According to r2SCAN, Sc3Ir2Sn (P4/mmm) has a lattice constant a of 3.134 Å and a lattice constant c of 11.49 Å.
According to r2SCAN, YbZnSn (P6_3mc) has a lattice constant a of 4.625 Å, a lattice constant c of 7.371 Å, a density of 8.688 g/cm³, a mean distance to the nearest neighbour of 2.833 Å and a shortest distance between two atoms of 2.747 Å. When YbZnSn (P63mc) is measured, a = 4.647, c = 7.477 Å (X-ray diffraction).
At the r2SCAN level, Ba-site Rb (Rb_Ba) in Ba2MgPd4In3 (C222) (on 1 of 6 sublattice sites) shows a lattice constant a of 6.755 Å, a lattice constant b of 6.757 Å, a lattice constant c of 10.76 Å, a mean distance from the doped site to its 18 nearest neighbours of 3.671 Å and a change in volume per atom of -0.026 %.
According to HSE06, a sheet of Mn2CoO6 has a lattice constant a of 2.834 Å, a lattice constant b of 14.66 Å and a height between the outermost atoms of 1.879 Å.
According to PBEsol, Tl-site Pb (Pb_Tl) in TlSn2Br5 (Fmmm) (on 1 of 4 sublattice sites) has a lattice constant a of 11.48 Å, a lattice constant b of 11.45 Å, a lattice constant c of 14.32 Å, a mean distance from the doped site to its 10 nearest neighbours of 3.352 Å and a change in volume per atom of -0.644 %.
According to PBEsol, LaRuCo2 (R3m) has a lattice constant a of 4.129 Å and a lattice constant c of 14.81 Å.
At the HSE06 level, Mg-site Ge (Ge_Mg) in magnesium aluminum oxide (Cmcm) (on 1 of 6 sublattice sites) shows a lattice constant a of 2.799 Å, a lattice constant b of 9.213 Å, a lattice constant c of 9.444 Å, a mean distance from the doped site to its 6 nearest neighbours of 2.283 Å and a change in volume per atom of 2.491 %.
According to r2SCAN, K on the Rb site (site 2 of 2) in CsRb4Br5 (Immm) (substituted fraction x = 1/12) has a lattice constant a of 4.930 Å, a lattice constant b of 7.005 Å, a lattice constant c of 24.73 Å, a mean distance from the doped site to its 6 nearest neighbours of 3.410 Å and a change in volume per atom of -0.795 %.
According to r2SCAN, Pd2Zn3Al2 (C2/m) has a lattice constant a of 8.789 Å, a lattice constant b of 3.583 Å, a lattice constant c of 6.328 Å, a density of 7.753 g/cm³, a mean distance to the nearest neighbour of 2.637 Å and a β of the conventional cell of 95.59 °.
At the r²SCAN+D3(BJ) level, S-site P (P_S) (site 3 of 3) in Ta2WS5Se (Cm) (on 1 of 20 sublattice sites) shows a lattice constant a of 5.715 Å, a lattice constant b of 9.883 Å, a lattice constant c of 6.421 Å, a mean distance from the doped site to its 3 nearest neighbours of 2.447 Å and a change in volume per atom of 0.027 %.
At the HSE06 level, barium indate (C2/m) shows a lattice constant a of 11.87 Å, a lattice constant b of 4.318 Å, a lattice constant c of 6.371 Å, a density of 6.266 g/cm³, a mean distance to the nearest neighbour of 2.197 Å and a β of the conventional cell of 108.5 °.
According to r2SCAN, PtPd3Ag2 (P2_1/m) has a lattice constant a of 8.019 Å, a lattice constant b of 2.775 Å, a lattice constant c of 8.445 Å, a density of 12.90 g/cm³, a mean distance to the nearest neighbour of 2.773 Å and a β of the conventional cell of 90.84 °.
According to PBEsol, Co4Pt4Ni (I4/mmm) has a lattice constant a of 7.923 Å and a lattice constant c of 3.637 Å.
At the r2SCAN level, α-PbO2 (Pbcn) shows a lattice constant a of 5.046 Å, a lattice constant b of 5.948 Å and a lattice constant c of 5.482 Å. As measured, PbO2 (Pbcn) has a = 4.947, b = 5.951, c = 5.497 Å (diffraction, on the paper's own axes).
At the r2SCAN level, Cu3AsS2Se2 (C2) shows a lattice constant a of 12.01 Å, a lattice constant b of 5.402 Å and a lattice constant c of 5.420 Å.
According to r2SCAN, Sn-site Bi (Bi_Sn) (site 1 of 2) in MgPbSn2Te4 (P2/m) (on 1 of 8 sublattice sites) has a lattice constant a of 7.744 Å, a lattice constant b of 4.471 Å, a lattice constant c of 7.784 Å and a change in volume per atom of 0.207 %.
At the r2SCAN level, S-site Bi (Bi_S) in CuAu-type copper indium sulfide (on 1 of 16 sublattice sites) shows a lattice constant a of 3.961 Å, a lattice constant c of 5.567 Å, a mean distance from the doped site to its 4 nearest neighbours of 2.729 Å and a change in volume per atom of 2.925 %.
According to r2SCAN, Li-site Mg (Mg_Li) in Li2BaAs2 (I4/mmm) (on 1 of 18 sublattice sites) has a lattice constant a of 4.543 Å, a lattice constant c of 10.78 Å, a mean distance from the doped site to its 4 nearest neighbours of 2.671 Å and a change in volume per atom of 0.859 %.
According to r2SCAN, Ru substituting for Al in rhombohedral LaAlO3 (R-3c) (7.14% Ru) has a lattice constant a of 5.397 Å, a lattice constant c of 13.12 Å, a mean distance from the doped site to its 6 nearest neighbours of 2.013 Å and a change in volume per atom of 1.176 %.
At the r2SCAN level, Cd-site Ta (Ta_Cd) in cadmium silicon phosphide (I-42d) (on 1 of 10 sublattice sites) shows a lattice constant a of 5.668 Å, a lattice constant c of 10.54 Å, a mean distance from the doped site to its 4 nearest neighbours of 2.434 Å and a change in volume per atom of -0.338 %.
According to r2SCAN, Al-site In (In_Al) in Ti4AlN3 (P6_3/mmc) (12.5% In substitution) has a lattice constant a of 2.984 Å, a lattice constant c of 23.48 Å, a mean distance from the doped site to its 12 nearest neighbours of 2.928 Å and a change in volume per atom of 0.576 %.
According to r2SCAN, Ba6Ni5O15 (R32) has a lattice constant a of 9.931 Å and a lattice constant c of 12.72 Å. Experiment gives it a = 9.889, c = 12.867 Å.
According to r2SCAN, ordered Ge1.5Si1.5C4 (R3m) has a lattice constant a of 3.094 Å and a lattice constant c of 52.95 Å.
According to r2SCAN, Se substituting for Sb in NaBeSb (P63/mmc) (1 in 8) has a lattice constant a of 4.114 Å, a lattice constant c of 9.332 Å, a mean distance from the doped site to its 3 nearest neighbours of 2.315 Å and a change in volume per atom of -1.552 %.
According to HSE06, LuAlB2O6 (R-3) has a lattice constant a of 4.670 Å and a lattice constant c of 15.11 Å.
According to r2SCAN, Pt-site Ni (Ni_Pt) (site 4 of 4) in V2Pt9Au (P4/mmm) (on 1 of 18 sublattice sites) (remark: doubtful) has a lattice constant a of 3.899 Å, a lattice constant c of 11.79 Å, a mean distance from the doped site to its 12 nearest neighbours of 2.736 Å and a change in volume per atom of -1.103 %.
At the r2SCAN level, Al-site Tl (Tl_Al) in FePd6Al (P4/mmm) (on 1 of 4 sublattice sites) shows a lattice constant a of 5.495 Å, a lattice constant c of 3.897 Å, a mean distance from the doped site to its 12 nearest neighbours of 2.825 Å and a change in volume per atom of 1.836 %.
According to r2SCAN, Bi-site Ag (Ag_Bi) in tetragonal scheelite bismuth orthovanadate (I4_1/a) (on 1 of 4 sublattice sites) has a lattice constant a of 5.057 Å, a lattice constant c of 12.15 Å, a mean distance from the doped site to its 8 nearest neighbours of 2.511 Å and a change in volume per atom of 1.555 %.
According to PBEsol, Fe-site Mo (Mo_Fe) in FeIr3 (Pm-3m) (11.1% Mo substitution) has a lattice constant a of 3.784 Å and a mean distance from the doped site to its 12 nearest neighbours of 2.687 Å.
At the PBEsol level, Ag substituting for Cu in Ni3Cu (P4/mmm) (1 in 8) shows a lattice constant a of 2.476 Å, a lattice constant c of 7.030 Å, a mean distance from the doped site to its 12 nearest neighbours of 2.553 Å and a change in volume per atom of 1.674 %.
According to PBEsol, Pt2ZnSi2 (C2/m) has a lattice constant a of 5.441 Å, a lattice constant b of 6.825 Å, a lattice constant c of 4.508 Å, a density of 10.70 g/cm³, a mean distance to the nearest neighbour of 2.450 Å and a β of the conventional cell of 108.4 °.
According to r2SCAN, Ir-site In (In_Ir) in D019 WIr3 (P6_3/mmc) (on 1 of 18 sublattice sites) has a lattice constant a of 5.532 Å, a lattice constant c of 4.432 Å, a mean distance from the doped site to its 12 nearest neighbours of 2.794 Å and a change in volume per atom of 1.546 %.